Crystal; Symmetry; Case; Method; Result; lab value
orthorhombic Cu2CdSnSe2Te2; Fmm2; -; PET-OMAD-S (machine-learned potential); "lowest zone-center optical phonon frequency (negative if imaginary) 43.36 cm⁻¹; orientation-averaged phonon thermal conductivity at 300 K 3.913 W/m·K; mean κ_lat of the monoisotopic crystal at T = 300 K 3.959 W/m·K"; -
tetragonal SnS2; P42/nmc; -; DD-RSH-CAM; calculated energy band gap 2.42 eV; SnS2 (hexagonal, P-3m1): band gap = 2.3 eV
GaAlN2; R-3m; -; r²SCAN; "lowest zone-center optical phonon frequency (negative if imaginary) 131.1 cm⁻¹; orientation-averaged phonon thermal conductivity at 300 K 13.72 W/m·K; basal-plane (⊥ c) lattice thermal conductivity at T = 300 K 15.59 W/m·K; phonon thermal conductivity along the c-axis at 300 K 9.988 W/m·K; mean κ_lat of the monoisotopic crystal at T = 300 K 13.81 W/m·K"; -
scheelite-type YVO4; -; +1% uniaxial strain along [001]; GGA-PBEsol; low-frequency dielectric constant 16.6; unstrained YVO4 (I41/amd): static permittivity = 11.03 (polycrystal, microwave TE01δ resonator)
rhombohedral Ti2GeN; R-3m; -; HSE; volume per atom 12.8 Å^3/atom; -
orthorhombic Ca2RhAgGa; Imm2; -; GGA-PBEsol; Debye temperature from elastic constants 269.0 K; -
tetragonal NbSiSb; P4/nmm; -; r²SCAN; "D(E) averaged from about 0.2 eV below to about 0.2 eV above E_F 0.160 states/eV per atom; direction-averaged Drude plasma frequency 2.385 eV; unscreened plasma energy in the basal plane 2.409 eV; c-axis Drude plasma frequency 2.334 eV; ρ_0λ averaged over transport directions 46.45 10⁻¹⁶ Ω m²; ρλ perpendicular to the c-axis 43.50 10⁻¹⁶ Ω m²"; -
BiSBr; P3m1; -; r²SCAN+D3(BJ); volume per atom 29.9 Å^3/atom; BiSBr (Pnma): volume = 26.00 Å³/atom (diffraction)